Computed values

FeGaO3 in R-3, no. 148 (-3% axial strain in the [1-100] direction) was studied in PET-OMat-S (machine-learned potential), where its mean atomic volume equals 10.2 Å³/atom. Within PET-MAD-S 1.6+D3(BJ) (machine-learned potential), ScAuF4 in R-3m is found to have a mean atomic volume of 13.2 Å³/atom. BiGe2Sb3Se4Te4 in Cm, no. 8 was studied in PET-OMAD-S (machine-learned potential), where its mean atomic volume equals 29.1 Å³/atom. MoTe4Ti in P-6m2, no. 187 was studied in LDA, where its mean atomic volume equals 24.9 Å³/atom. Ba2BiO6Ta in P4/mmm, no. 123 was studied in r²SCAN, where its mean atomic volume equals 15.9 Å³/atom. When SiC (R3m) is measured, the volume is 10.34 Å³/atom (27-layer polytype, diffraction). 27R-carborundum was studied in PBEsol, where its mean atomic volume equals 10.3 Å³/atom. Within LDA, Hf3O8Sn in P3m1, no. 156 ((0001) in-plane biaxial strain of +1.5%) is found to have a mean atomic volume of 29.3 Å³/atom. Experimentally, unstrained InAs (F-43m) has a volume of 27.79 Å³/atom (diffraction). indium monoarsenide (InAs) ((001) in-plane biaxial strain of +2%) was studied in r2SCAN+D4, where its mean atomic volume equals 28.7 Å³/atom. Li2TaNbO6 in R3 was studied in PBEsol, where its mean atomic volume equals 11.1 Å³/atom. CoHfW in Fmmm, no. 69 ((100) in-plane biaxial strain of +0.75%) was studied in PBEsol, where its mean atomic volume equals 15.3 Å³/atom. Within r²SCAN, GeIr2Si2 in I4/mmm, no. 139 ((001) in-plane biaxial strain of +1.5%) is found to have a mean atomic volume of 16.3 Å³/atom. Within PET-OMat-S (machine-learned potential), In4MgO8Zn in F-43m, no. 216 ((001) in-plane biaxial strain of -1%) is found to have a mean atomic volume of 13.1 Å³/atom. MoPtSe2Te2 in P3m1, no. 156 was studied in LDA, where its mean atomic volume equals 22.0 Å³/atom. In the lab, GaN (P63mc) shows a volume of 11.52 Å³/atom (diffraction). Within LDA, gallium mononitride (GaN) in P63/mmc, no. 194 is found to have a mean atomic volume of 15.0 Å³/atom. Experimentally, TaB2 (P6/mmm) at ambient pressure has a volume of 8.81 Å³/atom (diffraction). Within MACE-MPA-0 (machine-learned potential), AlB2-type TaB2 in P6/mmm (at 6 GPa) is found to have a mean atomic volume of 9.0 Å³/atom. Within PBE, S3SeZn4 in R-3m, no. 166 (at a pressure of 1.5 GPa) is found to have a mean atomic volume of 17.0 Å³/atom. Within MACE-MPA-0 (machine-learned potential), Ti8Mo4CN3 in P-3m1 is found to have a mean atomic volume of 13.2 Å³/atom. Si2TiZr in Pmmn, no. 59 was studied in PET-OMAD-S (machine-learned potential), where its mean atomic volume equals 16.2 Å³/atom. AlO6Y3 in R3, no. 146 was studied in PBEsol, where its mean atomic volume equals 12.5 Å³/atom. Within rev-vdW-DF2, GaGe2Te5Y in R3m, no. 160 is found to have a mean atomic volume of 29.3 Å³/atom. AlGaN2 in Cm, no. 8 was studied in SevenNet-0+D3(BJ) (machine-learned potential), where its mean atomic volume equals 11.0 Å³/atom. As measured, unstrained FeSb2S4 (Pnma) has a volume of 21.77 Å³/atom (diffraction). Within r²SCAN, berthierite (FeSb2S4) in Pnma (+1.2% biaxial strain in the (001) plane) is found to have a mean atomic volume of 20.6 Å³/atom. Within PET-OMat-S (machine-learned potential), Ag2AlMg in Fm-3m, no. 225 is found to have a mean atomic volume of 17.3 Å³/atom. AgCl2Cu in P3m1, no. 156 (at a pressure of 4 GPa) was studied in PBE, where its mean atomic volume equals 20.9 Å³/atom. Within PBE, HfO8Ti3 in P2, no. 3 is found to have a mean atomic volume of 11.0 Å³/atom. Within SevenNet-l3i5+D3(BJ) (machine-learned potential), NaO10Ta3Zn2 in P4/mmm, no. 123 is found to have a mean atomic volume of 14.1 Å³/atom. Experimentally, unstrained SrCoO3 (Pm-3m) has a volume of 11.23 Å³/atom (diffraction). Within PET-OMat-S (machine-learned potential), cubic strontium cobaltate ((001) in-plane biaxial strain of -2.4%) is found to have a mean atomic volume of 11.3 Å³/atom. BiNa2O6Sb in R3, no. 146 ((0001) in-plane biaxial strain of -0.5%) was studied in SCAN, where its mean atomic volume equals 13.4 Å³/atom. Within PET-OMat-S (machine-learned potential), CCr3N2 in Immm, no. 71 is found to have a mean atomic volume of 8.8 Å³/atom. As measured, Ge (Fd-3m) has a volume of 22.63 Å³/atom (diffraction). Within GFN1-xTB (tight binding), β-tin germanium in I41/amd, no. 141 is found to have a mean atomic volume of 19.2 Å³/atom. Within PET-OMat-S (machine-learned potential), BaFe2S4 in P6322, no. 182 (-1% axial strain in the [11-20] direction) is found to have a mean atomic volume of 24.3 Å³/atom. AgGaSeTe in P4/mmm, no. 123 was studied in MACE-MPA-0 (machine-learned potential), where its mean atomic volume equals 23.5 Å³/atom.